crystal  symmetry  system  method  volume [Å³ per atom]  measured
triclinic SbBr₄Cl  P1̄  -  r2SCAN+D4  32  -
tetragonal Ca₂FeCoB₂  P4̄m2  -  r2SCAN+rVV10  17  -
triclinic CsAs₃O₄Cl₂  P1  -  r2SCANh  25  -
monoclinic V₂WCl₇  C2/m  -  r2SCAN+U+rVV10  23  -
hexagonal AuCN  P6mm  -  r2SCAN  17  -
CaYAlO4  Aem2  -  r2SCAN  11  -
NbO2Cl  P21/m  -  r2SCAN+rVV10  18  -
triclinic MgAl₂H₈  P1  spin-restricted  vdW-DF-cx  10  -
FePO4  Cmcm  -  r2SCAN+U+rVV10  11  FePO4 (P3121): volume = 13.73 Å³/atom (diffraction)
LiAuF4  Fddd  -  r2SCAN+U  14  LiAuF4 (C2/c): volume = 12.22 Å³/atom (diffraction)
lanthanum orthoferrite (LaFeO₃)  -  -  r2SCAN+U  12  volume = 12.11 Å³/atom (diffraction)
tetragonal BaCrS₂  P4/nmm  -  r2SCAN  24  -
tetragonal TlCaF₅  P4/nbm  -  r2SCAN  12  -
orthorhombic MnFeBr₄  P2₁2₁2  -  r2SCAN+U+rVV10  26  -
rhombohedral CsAu₃Te₂  R3m  -  HSE06  43  -
monoclinic LaTiN₂F  Cc  -  r2SCANh  13  -